Computed values

a learned potential, Reuss's bound at 300 K, on a structure that the potential relaxed and DFT didn't gives NaBa2LuSi2O8 [C2/c] a MLFF Reuss bound on the bulk modulus at room temperature of 81.8 GPa.
PET-OMAD, Reuss's bound at 300 K (on a structure that the potential relaxed and DFT didn't) gives layered lithium cobalt dioxide a MLFF Reuss bound on the bulk modulus at room temperature of 136 GPa. As measured, LiCoO2 (R-3m) has a bulk modulus of 149 GPa (powder, high-pressure X-ray diffraction).
PET-OMAD, Reuss's bound at 300 K (on a structure that the potential relaxed and DFT didn't) predicts that ZrNb [P4/nmm] has a MLFF Reuss bound on the bulk modulus at room temperature of 99 GPa.
a learned potential, Reuss's bound at 300 K, on a structure that the potential relaxed and DFT didn't predicts that Pd2Cu3Zn4In [R-3m] has a MLFF Reuss bound on the bulk modulus at room temperature of 120.6 GPa.
a learned potential, Reuss's bound at 300 K, on a structure that the potential relaxed and DFT didn't predicts that Y3Zn6Ga5 [Immm] has a MLFF Reuss bound on the bulk modulus at room temperature of 75.5 GPa.
a learned potential, Reuss's bound at 300 K, on a structure that the potential relaxed and DFT didn't gives Cu3Ge4As7 [R3] a MLFF Reuss bound on the bulk modulus at room temperature of 76 GPa.
PET-OMAD, Reuss's bound at 300 K (on a structure that the potential relaxed and DFT didn't) gives RbCuS [P63/mmc] a MLFF Reuss bound on the bulk modulus at room temperature of 38 GPa.
PET-OMAD, Reuss's bound at 300 K (on a structure that the potential relaxed and DFT didn't) gives alpha-ruthenium tetraphosphide a MLFF Reuss bound on the bulk modulus at room temperature of 145 GPa.
a learned potential, Reuss's bound at 300 K, on a structure that the potential relaxed and DFT didn't predicts that La2MgRu [Fm-3m] has a MLFF Reuss bound on the bulk modulus at room temperature of 61.9 GPa.
a learned potential, Reuss's bound at 300 K, on a structure that the potential relaxed and DFT didn't predicts that Zr6RhGe2 [P-62m] has a MLFF Reuss bound on the bulk modulus at room temperature of 125 GPa.
a learned potential, Reuss's bound at 300 K, on a structure that the potential relaxed and DFT didn't predicts that CaAgSb [Pnma] has a MLFF Reuss bound on the bulk modulus at room temperature of 55.5 GPa.
a learned potential, Reuss's bound at 300 K, on a structure that the potential relaxed and DFT didn't predicts that Zr3Sn [Cmcm] has a MLFF Reuss bound on the bulk modulus at room temperature of 106.4 GPa.
a learned potential, Reuss's bound at 300 K, on a structure that the potential relaxed and DFT didn't gives CaAgSn [Pnma] a MLFF Reuss bound on the bulk modulus at room temperature of 53.2 GPa.
a learned potential, Reuss's bound at 300 K, on a structure that the potential relaxed and DFT didn't gives Zr2SnB2 [P-6m2] a MLFF Reuss bound on the bulk modulus at room temperature of 158.8 GPa.
PET-OMAD, Reuss's bound at 300 K, on a structure that the potential relaxed and DFT didn't predicts that LiMg [Pm-3m] has a MLFF Reuss bound on the bulk modulus at room temperature of 22.4 GPa.
a learned potential, Reuss's bound at 300 K, on a structure that the potential relaxed and DFT didn't gives Zr5Hg3Cd [I4mm] a MLFF Reuss bound on the bulk modulus at room temperature of 102.9 GPa.
a learned potential, Reuss's bound at 300 K, on a structure that the potential relaxed and DFT didn't predicts that CaEr2Hg6 [P6/mmm] has a MLFF Reuss bound on the bulk modulus at room temperature of 61.6 GPa.
PET-OMAD, Reuss's bound at 300 K (on a structure that the potential relaxed and DFT didn't) gives TiTc2Al [Fm-3m] a MLFF Reuss bound on the bulk modulus at room temperature of 193 GPa.
a learned potential, Reuss's bound at 300 K, on a structure that the potential relaxed and DFT didn't gives HoHg [Pm-3m] a MLFF Reuss bound on the bulk modulus at room temperature of 73.2 GPa.
a learned potential, Reuss's bound at 300 K, on a structure that the potential relaxed and DFT didn't predicts that B1 manganous oxide has a MLFF Reuss bound on the bulk modulus at room temperature of 154.8 GPa. Experimentally, it has a bulk modulus of 142 GPa (manganosite, periclase group, adiabatic, from compression data, Birch-Murnaghan fit).
a learned potential, Reuss's bound at 300 K, on a structure that the potential relaxed and DFT didn't predicts that PrAgSb2 [P4/nmm] has a MLFF Reuss bound on the bulk modulus at room temperature of 69 GPa.
a learned potential, Reuss's bound at 300 K, on a structure that the potential relaxed and DFT didn't gives Ba2Au3Ge5 [P-4m2] a MLFF Reuss bound on the bulk modulus at room temperature of 73.8 GPa.
PET-OMAD, Reuss's bound at 300 K, on a structure that the potential relaxed and DFT didn't gives LiCu2Zn3 [P-3m1] a MLFF Reuss bound on the bulk modulus at room temperature of 86.5 GPa.
a learned potential, Reuss's bound at 300 K, on a structure that the potential relaxed and DFT didn't gives Li3MoF6 [R3] a MLFF Reuss bound on the bulk modulus at room temperature of 52.3 GPa.